DFT results

A15 Ti3Ir [Pm-3n]
functional: r2SCAN
net magnetic moment: 0.09 μB/atom

L12 Pd3Y
functional: B3LYP
volume: 18.1 Å³/atom
experimental value: volume 16.89 Å³/atom (diffraction)

NaNO2 [Imm2]
functional: r2SCAN
elastic constant C33: 71.7 GPa
elastic constant C44: 15.2 GPa
elastic constant C66: 10.3 GPa

PtGd [Pnma, #62]
functional: HSE06
net magnetic moment: 3.58 μB/atom
experimental value: net moment 3.35 μB/atom (at 4.2 K, from the spontaneous magnetisation)

rocksalt europium selenide
functional: optB88-vdW
net magnetic moment: 3.49 μB/atom
experimental value: saturation moment per atom 3.35 μB (0 K)

green phase CuSm2BaO5
functional: BLYP
remark: in its own antiferromagnetic order; 4f moments left out
net magnetic moment: 0.00 μB/atom

Tl2S [R3]
functional: r²SCAN0
computed least direct gap: 2.38 eV
experimental value: band gap 1.12 eV (anti-CdI2-type superstructure, optical absorption)

ammonium chloride (NH4Cl) [P-43m, #215]
functional: optB88-vdW
lattice constant a: 3.822 Å